First-principles data

compound  space group  measured  functional  V/N [Å³ per atom]
ThTiGe3  P63/mmc, No. 194  -  r²SCAN  19.8
Ga16Al16SbAs31  Fmm2, No. 42  -  r²SCANh  22.9
FeN  F-43m, No. 216  volume 9.99 Å³/atom (diffraction)  r²SCAN  10.9
Pd7Te  Fm-3m, No. 225  -  PBEsol  15.3
Rb2TiO3  Cmce, No. 64  -  r²SCAN  19.9
BiSc15Mo8O48  Fmm2, No. 42  -  HSEsol  11.5
TiVC  I-42d, No. 122  -  r²SCAN  12.0
Ti5VC6  C2/m, No. 12  -  r²SCAN  9.9
La6CoPd2  P-62m, No. 189  -  r²SCAN  27.6
Ca2NiScPO3  P4/nmm, No. 129  -  r²SCAN  14.2
Ge3Te4  R-3m, No. 166  -  optB88-vdW  28.3
monoclinic MgWO4  -  volume 10.98 Å³/atom (diffraction)  r²SCAN  10.9
KBiGeS4  P21/c, No. 14  volume 26.33 Å³/atom (93 K, diffraction)  r²SCAN  27.2
SrMn3(PO4)3  Imma  volume 12.40 Å³/atom (296 K, diffraction)  r²SCAN+U  12.5
Ti2MoZn  Fm-3m, No. 225  -  r²SCAN  15.5
NaBa4CuO4(CO3)2  I-42m, No. 121  -  HSE06  14.6
In4AlAs3Se3  Pmm2, No. 25  -  HSE06  28.3
Gd3Si2O8Br  Pnma, No. 62  -  r²SCAN  14.2
Cu4Al3  Pm, No. 6  -  r²SCAN  13.3
Cd31RuO16Te16  C2, No. 5  -  r²SCAN  23.7
TaRu2Be  Fm-3m, No. 225  -  r²SCAN  13.5
HgZnSi2As4  I-4, No. 82  -  r²SCAN  22.7
BaPt3Al5  Cmcm, No. 63  -  r²SCAN  19.2
Sr8Pd23TaO32  Imm2, No. 44  -  r²SCAN  12.6